Calculated properties

compound  symmetry  system  functional  remark  theoretical direct gap Eg,dir [eV]  experiment
BaSr2S3  P-3m1  -  AM05  -  2.497  -
LaLuTa2O8  P2  -  hybrid DFT (HSE06)  -  5.772  -
cubic BaTiO3  Pm-3m  +1.5% biaxial strain in the (001) plane, other dimensions held  DFT (r2SCAN)  -  2.193  unstrained BaTiO3 (Pm-3m): band gap = 3.41 eV (thermal gap from high-temperature equilibrium conductivity (above 600 C), conductivity minimum vs PO2)
Y3TlZnP4  P-43m  at p = 1 GPa  HSE06@PBE  -  2.236  -
Sn3GeS4  Cm  -  PBE0  -  1.767  Ge0.25Sn0.75S (Pnma): smallest direct gap = 1.31 eV (nanostructure, diffuse reflectance)
W2Te3S  -  2D sheet  DFT (PBEsol)  -  1.253  -
MgZnO2  P3m1  -1% biaxial strain in the (10-10) plane  DFT (PBEsol)  -  2.295  MgZnO2 (alloy, P63mc): band gap = 4.5 eV (film)
ZnTa2O6  C2/m  at 20 GPa  PBE0@PBE  -  6.146  ZnTa2O6 (Pbcn) at ambient pressure: band gap = 4.36 eV
rock-salt lithium chloride  -  biaxially strained by -2% in the (001) plane  GW (G0W0 from LDA)  -  9.268  unstrained LiCl (Fm-3m): band gap = 9.4 eV
sodium niobate  Amm2  -3% strain along the [010] axis, no transverse cell relaxation  HSE06@PBE  -  4.695  unstrained NaNbO3 (Pbcm): smallest direct gap = 4.45 eV (295 K, spectroscopic ellipsometry)
platinum disulfide  P63mc  -  GW (G0W0 from PBE)  -  1.551  -
HfSnS4  -  sheet  BLYP  -  0.693  -
GaBP2  P3m1  biaxially strained by -1.6% in the (0001) plane  DFT (PBEsol)  doubtful: the gap is so narrow that the bands may be crossed or inverted  1.116  -
BaPbTi2O6  Pmm2  biaxially strained by +1.5% in the (100) plane  hybrid DFT (HSE06)  -  4.072  -
lead titanate  I4/mcm  -  hybrid DFT (HSE06)  -  2.887  -
rutile germanium dioxide  P42/mnm  -  HSEsol  -  3.095  band gap = 4.68 eV (rutile, 10 K, optical absorption)
Sc3GaN4  P21/m  -  DFT (r2SCAN)  -  0.945  -
CdSSe4  Pmn21  +0.8% uniaxial strain along [100]  HSE06@PBE  -  1.336  -
silver copper sulfide  Cmcm  -  AM05  doubtful: the gap is so narrow that the bands may be crossed or inverted  0.318  AgCuS (room-temperature orthorhombic (beta), Cmc21): band gap = 1.25 eV (powder, 300 K, diffuse reflectance)
MgScAlO4  R3m  -  DFT (PBE)  -  4.453  -
GaAl3N4  P3m1  -  revPBE  -  3.447  Al0.75Ga0.25N (alloy, wurtzite, P63mc): band gap = 5.25 eV (film, 300 K, deep-UV photoluminescence)
enargite-type copper selenophosphate  -  biaxially strained by +0.5% in the (100) plane  HSEsol  -  1.050  unstrained Cu3PSe4 (Pmn21): band gap = 1.35 eV (optical band gap)
YScAlN3  P3m1  ε_[1-100] = -1.2%, uniaxial  GW (G0W0 from LDA)  -  2.349  -
WMoS4  P-6m2  -  hybrid DFT (HSE06)  -  2.016  Mo0.5W0.5S2 (alloy, 2H, P63/mmc): smallest direct gap = 1.94 eV (80 K, reflectance spectroscopy)
Cs4PtPdF12  R-3m  -  PBE0@PBE  -  4.564  -
Li3SbO4  Pmn21  on the lattice of Li3AsO4  DFT (PBEsol)  -  2.880  -
InAlAsSb  R3m  cell parameters taken from InAlPSb  DFT (r2SCAN)  doubtful: the gap is so narrow that the bands may be crossed or inverted  0.020  -
Li2BiNbO6  R-3  at 6 GPa  GLLB-SC  -  3.360  -
AgCoO2  R-3m  -0.75% uniaxial strain along [0001]  hybrid DFT (HSE06)  -  3.539  -
ScGaN2  P4/mmm  -  HSEsol  -  1.462  -
GeZrO4  P-4m2  on the lattice of HfZrO4  DFT (PBEsol)  -  0.195  -
Sn3Si2GeS12  P1  -  DFT (PBE)  -  1.582  -